- VNi4S4 (space group I-42m), on the lattice of HfNi4S4: r2SCAN+rVV10 density of states within about 0.2 eV of the Fermi energy 1.125 states/eV per atom
- L12 Fe₃Pt, 120-degree spin ordering: WC density of states within about 0.2 eV of the Fermi energy 2.296 states/eV per atom, mean Fermi speed 1.181 10⁵ m/s, largest atomic spin magnetic moment 2.202 Bohr magnetons, energy referenced to the calculation started from parallel spins 169.5 meV per Fe atom [experimental value: Fe3Pt (Pm-3m): ordered moment 2.7 μB (for Fe)]
- CoNiC2 (space group Pm): DFT (r2SCAN) density of states within about 0.2 eV of the Fermi energy 0.734 states/eV per atom, mean Fermi speed 2.513 10⁵ m/s
- C₂Si₇Sn (space group Imm2, no. 44): AM05 density of states within about 0.2 eV of the Fermi energy 0.212 states/eV per atom
- AlMoO₂ (space group R-3m, no. 166), at 4 GPa: mBEEF density of states within about 0.2 eV of the Fermi energy 0.248 states/eV per atom, mean Fermi speed 6.823 10⁵ m/s
- ScCuAl4Ge2 (space group R-3m), +3.6% shear strain between [0001] and [11-20]: r2SCAN+SOC density of states within about 0.2 eV of the Fermi energy 0.180 states/eV per atom
- SbSc₅ (space group Cmmm, no. 65): optB88-vdW density of states within about 0.2 eV of the Fermi energy 1.664 states/eV per atom
- AgAlInSc (space group Pmmm, no. 47): AM05 density of states within about 0.2 eV of the Fermi energy 0.530 states/eV per atom, mean Fermi speed 6.105 10⁵ m/s
- LaN₄Sr₅ (space group C2/m, no. 12), (100)-plane biaxial strain: +1%, cell clamped out of plane: vdW-DF-cx (remark: doubtful: the average over energy may be far from the value at the Fermi level itself, and can even change the other way) density of states within about 0.2 eV of the Fermi energy 0.288 states/eV per atom
- Ni₇Ti₂ (space group Fmmm, no. 69): DFT (PBEsol) density of states within about 0.2 eV of the Fermi energy 1.026 states/eV per atom
- AgPd₂Sc₃ (space group P4/mmm, no. 123): hybrid DFT (HSE06) density of states within about 0.2 eV of the Fermi energy 0.467 states/eV per atom
- Al₅TiZn₂ (space group C2/m, no. 12), biaxial ε∥ = -2%, (010) plane: DFT (PBEsol) density of states within about 0.2 eV of the Fermi energy 0.354 states/eV per atom, strain energy Es 7.839 meV atom⁻¹, average of the two in-plane principal stresses (tension taken as positive) -4.066 GPa
- HfTa₄W₅ (space group P4/mmm, no. 123): hybrid DFT (HSE06) density of states within about 0.2 eV of the Fermi energy 0.764 states/eV per atom
- Pd2Sn3 (space group P63/mmc), -1.5% biaxial strain in the (10-10) plane: DFT (r2SCAN) density of states within about 0.2 eV of the Fermi energy 0.302 states/eV per atom, strain energy Es 4.211 meV atom⁻¹, average of the two in-plane principal stresses (tension taken as positive) -1.983 GPa
- CaCuFeGe₂ (space group I-4m2, no. 119): DFT (r2SCAN) (remark: not the ground state) density of states within about 0.2 eV of the Fermi energy 0.544 states/eV per atom, spin polarisation of the electronic states near the Fermi level -40.22 %, largest atomic spin magnetic moment 2.828 Bohr magnetons
- PbMn2S6 (space group P-31m): DFT (r2SCAN) (remark: not the ground state) density of states within about 0.2 eV of the Fermi energy 0.406 states/eV per atom, spin polarisation of the electronic states near the Fermi level 51.59 %, largest atomic spin magnetic moment 2.966 Bohr magnetons
- Ni₄SbZr (space group F-43m, no. 216), biaxial ε∥ = +1.2%, (001) plane: SOGGA density of states within about 0.2 eV of the Fermi energy 0.643 states/eV per atom, spin polarisation of the electronic states near the Fermi level -33.34 %, largest atomic spin magnetic moment 0.247 Bohr magnetons
- SnGeSi4C4 (space group Cm), at 6 GPa: OFR2 density of states within about 0.2 eV of the Fermi energy 0.083 states/eV per atom
- B₃Nb₂V₂ (space group C2/m, no. 12): HSE12s+SOC density of states within about 0.2 eV of the Fermi energy 0.279 states/eV per atom
- AuGeZn₂ (space group P4/mmm, no. 123): DFT (PBEsol) density of states within about 0.2 eV of the Fermi energy 0.317 states/eV per atom, mean Fermi speed 10.24 10⁵ m/s
- In₆Pd (space group P4/mmm, no. 123): WC density of states within about 0.2 eV of the Fermi energy 0.494 states/eV per atom
- AgAu₆Pt (space group I4/mmm, no. 139): DFT (PBEsol) density of states within about 0.2 eV of the Fermi energy 0.330 states/eV per atom, modulus of rigidity (Hill average) 30.58 GPa, Young's modulus (Voigt–Reuss–Hill average) 86.80 GPa, elastic modulus C11 206.4 GPa, elastic modulus C12 156.1 GPa, elastic modulus C13 172.5 GPa
- AgMoPd₄ (space group Pmmm, no. 47): SCAN density of states within about 0.2 eV of the Fermi energy 0.556 states/eV per atom
- CoSiSm (space group P4/nmm, no. 129), at 6 GPa: DFT (r2SCAN) density of states within about 0.2 eV of the Fermi energy 1.494 states/eV per atom, spin polarisation of the electronic states near the Fermi level 63.55 %, largest atomic spin magnetic moment 5.435 Bohr magnetons
- Al₈Ti (space group I4/mmm, no. 139): HISS+SOC density of states within about 0.2 eV of the Fermi energy 0.422 states/eV per atom
- CaKO₆Ta₂ (space group Fm-3m, no. 225), in the KBaTa₂O₆ lattice: MS2 density of states within about 0.2 eV of the Fermi energy 0.170 states/eV per atom
- D1a Ni₄W, +2.4% [110] uniaxial strain: r2SCAN+rVV10 density of states within about 0.2 eV of the Fermi energy 0.858 states/eV per atom
- AlB2-type B₂Cr (space group P6/mmm, no. 191), biaxial ε∥ = +1.5%, (0001) plane: DFT (PBEsol) density of states within about 0.2 eV of the Fermi energy 0.849 states/eV per atom, mean Fermi speed 2.770 10⁵ m/s, largest atomic spin magnetic moment 0.333 Bohr magnetons, strain energy Es 3.123 meV atom⁻¹ [experimental value: unstrained B2Cr (hexagonal C32 (AlB2-type), P6/mmm): ordered moment 0.5 μB (single crystal, for Cr, neutron scattering)]
- cubic Laves phase Cr₂Ti, at 16 GPa: DFT (PBEsol) density of states within about 0.2 eV of the Fermi energy 0.520 states/eV per atom
- AlAuZr₂ (space group I4/mmm, no. 139): r2SCAN+SOC density of states within about 0.2 eV of the Fermi energy 0.895 states/eV per atom
- OZnZr₂ (space group Cmcm, no. 63): DFT (r2SCAN) density of states within about 0.2 eV of the Fermi energy 0.455 states/eV per atom
- Mo₅Nb₂ (space group C2/m, no. 12): DFT (r2SCAN) density of states within about 0.2 eV of the Fermi energy 0.497 states/eV per atom